Crystal	Symmetry	Case	Theory	Remark	Magnetic moment per atom [μB/atom]	expt.
Ni	Fm-3m	-	r²SCAN	-	0.75	saturation moment per atom 0.61 μB (fcc, 0 K)
ramsdellite manganese dioxide(100)	-	9.0 Å thick film	DFT-LDA	not the ground state	1.00	-
hexagonal gadolinium(III) chloride(0001)	#176	4.0 Å thick film	GGA-PBEsol	-	1.75	-
VNiSi	F-43m	(110) surface, 7.7 Å film	GGA-PBE	-	0.00	-
C38-type manganese aluminum germanide(100)	-	7.7 Å thick film	GGA-PBEsol	-	0.76	-
L12 MnPt3(111)	-	6.8 Å thick film	RPBE	-	1.18	-
CoCu	C2/m	(100) surface, 12.1 Å film	AM05	-	0.78	-
rhombohedral Co2Fe2MnNiPdPt	#160	-	GGA-PBEsol	-	1.75	-
MnSeO3	Pnma	(100) surface, 12.0 Å film	DFT-LDA	not the ground state	1.00	-
tetragonal O4TiV(100)	#119	7.5 Å thick film	GGA-PBEsol	-	0.13	-
Heusler ZrCo2Sn	Fm-3m	(110) surface, 8.8 Å film	r2SCAN+rVV10	-	0.41	-
VSnS4	C2/m	-	PBE+D3(BJ)	-	0.12	-
monoclinic Br4CoNi	#12	freestanding sheet, 2-layer-thick film	PBE+U	-	0.83	-
tetragonal Co2SnZn(110)	#123	8.6 Å thick film	GGA-PBE	-	0.09	-
CoAg2Cu	P4mm	-	DFT-LDA	-	0.38	-
tetragonal Ba4FeO12Ta2Ti	#139	-	WC	-	0.21	-
tetragonal Au2Mn	#139	-	r²SCAN	-	1.39	saturation moment per atom 1.16 μB (tetragonal, in a saturating field, field-induced ferromagnetic state, extrapolated to infinite field and 0 K, magnetization)
Heusler GeMnRh2(110)	#225	4.3 Å thick film	r²SCAN	-	1.19	-
CdFeBr4	C2/m	sheet, 2 layers	r2SCAN+rVV10	-	0.67	-
NaCoF4	Cmmm	(010) surface, 3.6 Å film	GGA-PBEsol	-	0.67	-
FeCoPd2	Pmmm	(110) surface, 6.6 Å film	r²SCAN	-	1.52	-
Fe2SeTe	P-6m2	-	BLYP	-	0.78	-
rhombohedral silver chromium diselenide	#160	-	GGA-PBE	-	0.75	saturation moment per atom 0.7 μB (hexagonal delafossite-type, polar R3m, single crystal, in a saturating field, pulsed-field magnetization)
tetragonal diiron boride	#140	-	GGA-PBEsol	-	1.09	net moment 1.27 μB/atom (at a low temperature, by magnetometry, on a single crystal)
trigonal Fe2Mn(0001)	#164	9.7 Å thick film	GGA-PBEsol	doubtful	1.34	-
hcp Co	P63/mmc	(0001) surface, 11.9 Å film	GGA-PBEsol	-	1.63	-
VNbO4	I-4m2	-	GGA-PBEsol	-	0.30	-
BiI3-type iron(III) chloride	-	-	HSE	not the ground state	1.25	-
CoNi6	C2/m	-	GGA-PBEsol	-	0.77	-
hexagonal AgCo(11-20)	#187	8.0 Å thick film	GGA-PBEsol	-	0.85	-
trigonal Mn2SSe(11-20)	#156	6.0 Å thick film	vdW-DF2	not the ground state	2.16	-
cubic GdPt3(111)	#221	11.8 Å thick film	GGA-PBE	-	1.77	-